First-principles data

Task: estimate the PET-MAD-S 1.6 (machine-learned potential) result for AlHgO₂ (R3̄m, No. 166) (under an applied pressure of 2 GPa).
Answer: atomic volume 11.3 A^3/atom

Q: What does DFT-PBE give for TaSiC₂ (Pm, No. 6)?
A: The E_f is 0.06 eV/atom.

Q: What does WC give for ordered Sn₀.₅Ge₀.₁Si₀.₄ (Imm2, No. 44) (-3% equibiaxial strain in (001), other strain components zero) (remark: doubtful: the gap is so narrow that the bands may be crossed or inverted)?
A: The calculated Eg is 0.13 eV.

Task: estimate the hybrid DFT (HSE06) result for a sheet of VOCl (+1% biaxial strain in its plane).
Answer: calculated Eg 2.52 eV

Q: What does DFT-PBE give for NbFeSn₂O₆ (Amm2, No. 38)?
A: The density is 5.722 g/cm3, the mean nearest-neighbor separation is 1.960 Å, the cell parameter a is 7.816 Å, the length of lattice vector b is 5.886 Å, the c is 6.082 Å and the mean Sn-site bond distance (CN = 12) is 2.932 Å.

Task: estimate the DFT-PBE result for CoFe₆Mn (I4/mmm, No. 139).
Answer: atomic volume 11.4 A^3/atom

Task: estimate the DFT-PBEsol result for MnCu₃ (Pmmm, No. 47) (-3% equibiaxial strain in (001)) (remark: doubtful).
Answer: E(ε) − E(0) 18.81 meV/atom

Task: estimate the DFT-PBEsol result for SnPb₂S₂Te (Immm, No. 71) (-4.5% equibiaxial strain in (001)).
Answer: cell parameter a 4.055 Å, length of lattice vector b 5.776 Å, c 13.26 Å, density 7.752 g/cm3, mean nearest-neighbor separation 2.883 Å and shortest Sn–neighbor distance in the first coordination shell 2.858 Å

Q: What does DFT-PBE give for MnCaO₂ (C2/m, No. 12) (-2.4% equibiaxial strain in (001)) (remark: doubtful)?
A: The electron effective mass is 1.08 m₀.

Q: What does DFT (LDA) give for diamond cubic Si (Fd-3m)?
A: The atomic volume is 19.6 A^3/atom.
Experiment gives Si (Fd-3m) a volume of 20.02 Å³/atom (298 K, diffraction).

Q: What does DFT-PBEsol give for TiHf₂N₃ (Immm, No. 71) (-1.5% equibiaxial strain in (010))?
A: The longest Ti bond length in the first coordination shell is 2.220 Å and the (010) out-of-plane strain is 0.607 %.

Q: What does CHGNet 0.3.0+D3(BJ) (machine-learned potential) give for TiHfBaEuO₆ (F4̄3m, No. 216) (-2% equibiaxial strain in (001))?
A: The atomic volume is 13.0 A^3/atom.